Simulation summary

Calculations on Nb2HfC3 (space group Immm) with r2SCAN meta-GGA yield a dimensionless electron–phonon coupling λel-ph of 0.712 and an electron mean free path at 300 K of 4.551 nm. With GGA-PBEsol, we obtain for V2AlC MAX phase (space group P63/mmc) (-1.5% biaxial strain in the (10-10) plane) a dimensionless electron–phonon coupling λel-ph of 0.257 and an electron mean free path at 300 K of 8.650 nm. With r2SCAN meta-GGA, we obtain for LaRuC2 (space group Amm2) a dimensionless electron–phonon coupling λel-ph of 0.896 and an electron mean free path at 300 K of 3.564 nm. Calculations on LaAg3Si2 (space group Cmmm) with r2SCAN meta-GGA yield a dimensionless electron–phonon coupling λel-ph of 0.934 and an electron mean free path at 300 K of 5.073 nm. Calculations on Ta3Al (space group Cmcm) with GGA-PBEsol yield a dimensionless electron–phonon coupling λel-ph of 0.315 and an electron mean free path at 300 K of 5.582 nm. With r2SCAN meta-GGA, we obtain for orthorhombic osmium diboride (+2% equibiaxial strain in (001)) a dimensionless electron–phonon coupling λel-ph of 0.582 and an electron mean free path at 300 K of 5.351 nm. Experimentally, unstrained OsB2 (orthorhombic, Pmmn) has an electron–phonon coupling constant of 0.41 (ceramic, by McMillan's formula, heat capacity and Tc). Calculations on rammelsbergite (nickel diarsenide) with GGA-PBEsol yield a dimensionless electron–phonon coupling λel-ph of 0.278 and an electron mean free path at 300 K of 10.19 nm. With r2SCAN meta-GGA, we obtain for LaRhNi (space group Imma) a dimensionless electron–phonon coupling λel-ph of 0.362 and an electron mean free path at 300 K of 4.290 nm. With r2SCAN meta-GGA, we obtain for rock-salt TaC (space group Fm-3m) (-1.6% biaxial strain in the (110) plane) a dimensionless electron–phonon coupling λel-ph of 0.917 and an electron mean free path at 300 K of 4.069 nm. In experiments on unstrained TaC (Fm-3m), the electron–phonon coupling constant is 0.62. With r2SCAN meta-GGA, we obtain for L13 Pt3Cu a dimensionless electron–phonon coupling λel-ph of 0.288 and an electron mean free path at 300 K of 10.90 nm. With GGA-PBEsol, we obtain for La2ScSn2 (space group Immm) (constrained to the La2ScGe2 lattice) a dimensionless electron–phonon coupling λel-ph of 0.323 and an electron mean free path at 300 K of 4.097 nm. Calculations on CuNi3Al4 (space group Cmmm) with r2SCAN meta-GGA yield a dimensionless electron–phonon coupling λel-ph of 0.259 and an electron mean free path at 300 K of 18.70 nm. With GGA-PBEsol, we obtain for PdGe2 (space group Pnnm) a dimensionless electron–phonon coupling λel-ph of 0.446 and an electron mean free path at 300 K of 7.652 nm. Calculations on ScHf2N (space group Cmmm) (constrained to the ScTi2N lattice) with GGA-PBEsol yield a dimensionless electron–phonon coupling λel-ph of 0.393 and an electron mean free path at 300 K of 6.291 nm. With r2SCAN meta-GGA, we obtain for PtNiCuAl3 (space group P3m1) (uniaxially strained by +2.4% along [1-100], zero transverse strain) a dimensionless electron–phonon coupling λel-ph of 0.349 and an electron mean free path at 300 K of 15.12 nm. Calculations on fcc copper (+1% equibiaxial strain in (110)) with GGA-PBEsol yield a dimensionless electron–phonon coupling λel-ph of 0.123 and an electron mean free path at 300 K of 39.90 nm. Experiment gives unstrained Cu (Fm-3m) an electron–phonon coupling constant of 0.08 (femtosecond pump-probe reflectivity). Calculations on TiTaMo2 (space group F-43m) with r2SCAN meta-GGA yield a dimensionless electron–phonon coupling λel-ph of 0.667 and an electron mean free path at 300 K of 4.205 nm. With r2SCAN meta-GGA, we obtain for RuNi2Cu (space group P-6m2) ([1-100] axis strained uniaxially by -0.75%) a dimensionless electron–phonon coupling λel-ph of 0.297 and an electron mean free path at 300 K of 7.501 nm. Calculations on Hf3TaN4 (space group Pmm2) (uniaxially strained by +2.25% along [100], zero transverse strain) with GGA-PBEsol yield a dimensionless electron–phonon coupling λel-ph of 0.438 and an electron mean free path at 300 K of 6.648 nm. Calculations on CsCl-type RhZn (constrained to the RhAl lattice) with r2SCAN meta-GGA yield a dimensionless electron–phonon coupling λel-ph of 0.203 and an electron mean free path at 300 K of 18.17 nm. With GGA-PBEsol, we obtain for MoPd2 (space group Cmcm) a dimensionless electron–phonon coupling λel-ph of 0.269 and an electron mean free path at 300 K of 8.552 nm. With GGA-PBEsol, we obtain for V6PtZn (space group Pm-3) (remark: doubtful) a dimensionless electron–phonon coupling λel-ph of 0.961 and an electron mean free path at 300 K of 1.179 nm. With r2SCAN meta-GGA, we obtain for TaW2MoP4 (space group Pmm2) a dimensionless electron–phonon coupling λel-ph of 0.329 and an electron mean free path at 300 K of 7.265 nm. With r2SCAN meta-GGA, we obtain for RhAl3 (space group Pmmn) a dimensionless electron–phonon coupling λel-ph of 0.123 and an electron mean free path at 300 K of 26.50 nm.